pyrite-type NiS2: calculated and measured properties

Density: calculated: PBEsol 4.848 g/cm³; PBE 4.6 g/cm³; r2SCAN+rVV10 4.49 g/cm³; r²SCAN 4.42 g/cm³ | experiment: 4455 kg/m³, or 4.455 g/cm³
Bulk modulus: calculated: RPBE 79.5 GPa; PBEsol 121 GPa; AM05 121 GPa; PBE+U 76 GPa; HSE06 88 GPa; optB88-vdW 96.9 GPa; vdW-DF2 69 GPa; rev-vdW-DF2 103 GPa; PBE 95 GPa; PBE0 89.1 GPa; LDA 138 GPa; BEEF-vdW 81.3 GPa; r²SCAN 94 GPa; vdW-DF3-opt2 107 GPa | experiment: 109 GPa (vaesite, linear P-V fit to 4 GPa, static compression)
Band gap: calculated: r²SCAN 0.55 eV; PBEsol 0.00 eV; optB86b-vdW 0.00 eV; LDA 0.00 eV; r2SCAN+SOC 0.00 eV; r2SCAN+D3 0.54 eV; PBE 0.00 eV; LAK 0.00 eV; PBE0 3.04 eV; BEEF-vdW 0.00 eV; WC 0.00 eV; HSE06 2.25 eV; revPBE 0.00 eV; PBEsol+DMFT 0.00 eV | experiment: 0.3 eV (cubic pyrite, 300 K, optical studies)
Lattice constant a: calculated: revPBE 5.693 Å; r2SCAN+D4 5.667 Å; PBE0 5.742 Å; optB88-vdW 5.658 Å; vdW-DF2 5.905 Å; r²SCAN 5.695 Å; AM05 5.52 Å; r2SCAN+rVV10 5.669 Å; LDA 5.469 Å; HSE06 5.743 Å; PBEsol 5.521 Å; r2SCAN0 5.765 Å; PBE 5.638 Å; r2SCAN+D3 5.653 Å | experiment: 5.68 Å (cubic); 5.687 Å
Curie-Weiss temperature: calculated: r²SCAN -359 K | experiment: -1500 K (pyrite)
Formation energy: calculated: PBEsol -0.375 eV/atom; PBE -0.246 eV/atom; PBE0 -0.626 eV/atom; r2SCAN+D3 -0.462 eV/atom; r²SCAN -0.429 eV/atom; PET-OMATPES (a learned potential that was trained on r2SCAN), at its own relaxed structure and not DFT's -0.398 eV/atom; LDA -0.429 eV/atom; HSE06 -0.616 eV/atom; PET-OMat (a learned potential that was trained on PBE), at its own relaxed structure and not DFT's -0.243 eV/atom; MACE-MPA-0 (a learned potential that was trained on PBE), at its own relaxed structure and not DFT's -0.233 eV/atom; r2SCANh -0.582 eV/atom; revTPSS -0.231 eV/atom; optB88-vdW -0.341 eV/atom; r2SCAN+D4 -0.462 eV/atom | experiment: -124.9 kJ/mol, or -0.4315 eV/atom (formation enthalpy, 298 K); -34 kcal/mol, or -0.491 eV/atom (formation enthalpy, 298 K); -130 kJ/mol, or -0.46 eV/atom (formation enthalpy)